Computed values

According to DFT-r2SCAN, BeMgS₆Zn₄ (P3m1) has a calculated density of 3.509 g cm⁻³, an avg. NN distance r_NN of 2.285 Å, an a-axis lattice constant of 3.781 Å, a c-axis length of 18.62 Å and a mean bond length between the S site and its 4 nearest neighbours of 2.321 Å. According to DFT-r2SCAN, Ba3Sr3P3ICl2 (Cm) has a formation energy of -1.87 eV/atom. According to DFT-HSE06, BiGaO₄ (Cmmm) (+2.25% shear deformation between [100] and [001]) has a calculated smallest valence-to-conduction band gap at the same k-point of 1.096 eV, a strain energy of 1.243 meV atom⁻¹ and a σ_shear of 1.519 GPa. According to DFT-r2SCAN, half-Heusler HfRhAs (F-43m) has a calculated density of 10.76 g cm⁻³, an avg. NN distance r_NN of 2.614 Å, an a-axis lattice constant of 6.036 Å and a mean bond length between the Hf site and its 4 nearest neighbours of 2.614 Å. According to DFT-HSE06, Nb₅S₆Ta (P3̄1m) (+1% equibiaxial strain in (0001)) has an electronic DOS in a window of about ±0.4 eV centered on the Fermi energy of 0.496 states/eV per atom, a strain energy of 2.739 meV atom⁻¹ and a mean in-plane stress σ_∥ (positive = tensile) of 3.236 GPa. According to LAK, Ba2TlAlO5 (Imma) (remark: doubtful: it includes the strain energy of another functional's geometry) has a formation energy of -2.52 eV/atom. At the DFT-HSE06 level, Bi₃In₄P (P4̄3m) (lattice parameters set to In₄AsBi₃ values) shows a calculated E_g of 0.00 eV. According to DFT-r2SCAN, ordered Mg₀.₅Cd₀.₅S (P4̄m2) has an average electronic part of the relative permittivity of 4.517, a n_∞ (orientational average) of 2.125 and a birefringence (n_e − n_o) of -0.009. At the DFT (LDA) level, Li₂MgSe₄Sn (I4̄) shows a formation energy of -0.93 eV/atom. At the r2SCAN+D3(BJ)-ATM level, BiGaO₃ (Cm) (under 12 GPa) shows a volume per atom of 11.6 Å^3/atom. According to DFT-PBEsol, As₃GaPSb₃ (R3m) (lattice parameters set to In₃GaPAs₃ values) has an avg. NN distance r_NN of 2.670 Å and a mean bond length between the Sb site and its 4 nearest neighbours of 2.741 Å. At the HISS level, Mo₂N (R3̄m) shows a volume per atom of 11.6 Å^3/atom. Measurements on Mo2N (I41/amd) find a volume of 11.76 Å³/atom (diffraction). According to DFT-HSE06, AlCsSe₃ (Cc) (-0.8% equibiaxial strain in (001)) (remark: without LO-TO splitting) has a top zone-centre optical mode of 404 1/cm. According to DFT-PBEsol, ordered Ga₀.₂₅Al₀.₇₅As (I4̄2m) has a Θ_D (elastic) of 365.7 K. At the TPSS level, L10 IrV (+1.8% shear deformation between [110] and [001]) shows an electronic DOS in a window of about ±0.2 eV centered on the Fermi energy of 1.083 states/eV per atom, a mean magnitude of the group velocity on the Fermi surface of 4.453 10⁵ m/s, a strain energy of 2.338 meV atom⁻¹ and a σ_shear of 3.006 GPa. At the vdW-DF-cx level, NbNiGe (I4/mmm) shows an electronic DOS in a window of about ±0.2 eV centered on the Fermi energy of 0.694 states/eV per atom.